{"formula": "InAlN2", "sg": "Pmc21", "case": "neutral In vacancy, 32-atom cell, from the pure elements", "xc": "DFT (PBE)", "defect formation energy [eV]": 5.6}
{"formula": "Ba2PdO3", "sg": "Immm", "xc": "DFT (PBEsol)", "remark": "doubtful", "electronic DOS in a window of about ±0.2 eV centered on the Fermi energy [states/eV per atom]": 0.173}
{"formula": "ordered PbSe0.5Te0.5", "sg": "R-3m, rhombohedral", "xc": "HSE06@PBE", "theoretical bandgap [eV]": 0.9, "experiment": "PbSe0.5Te0.5 (alloy, Fm-3m): band gap 0.3 eV (300 K, optical gap)"}
{"formula": "ZrHfCN (11-20) surface", "sg": "R3m, rhombohedral", "case": "film 8.1 angstroms in thickness", "xc": "DFT (PBEsol)", "work function [eV]": 3.2}
{"formula": "SnHfO4", "sg": "I4_1md, tetragonal", "xc": "DFT (PBEsol)", "formation energy [eV per atom]": -2.7}
{"formula": "NiCo2FeB2", "sg": "Fmm2, orthorhombic", "xc": "BLYP", "net spin moment [Bohr magnetons per atom]": 0.7}
{"formula": "L12 Pb3La", "xc": "PBE+D3(BJ)", "mean atomic volume [Å3/atom]": 29, "experiment": "volume 29.52 Å³/atom (diffraction)"}
{"formula": "Bi5SbTe9", "sg": "Cm", "case": "sheet, 1 layer", "xc": "PBE0@PBE", "theoretical bandgap [eV]": 1.8}
{"formula": "ordered Hf0.75Ti0.25O2", "sg": "I-42m, tetragonal", "xc": "DFT (PBE)", "mean atomic volume [Å3/atom]": 11}
{"formula": "ZnMg2Si3N6", "sg": "Cm, monoclinic", "xc": "PW91", "remark": "doubtful: it includes the strain energy of another functional's geometry", "formation energy [eV per atom]": -0.8}
{"formula": "CoScLiH5", "sg": "P4/nmm, tetragonal", "case": "titanium replacing scandium, substituted fraction x = 1/4", "xc": "DFT (PBE)", "remark": "doubtful: the moment doesn't fit the electron count, so bands are partly filled on this k-mesh", "total spin magnetic moment of the cell [Bohr magnetons]": 0.704, "max. atomic spin moment m_s [Bohr magnetons]": 0.184}
{"formula": "SiO2 (silica)", "case": "film, in (001) orientation,, thickness ≈ 8 Å, Hf substituted for the outermost Si", "xc": "HSE06 hybrid DFT", "CBM depth below vacuum [eV]": 1.4}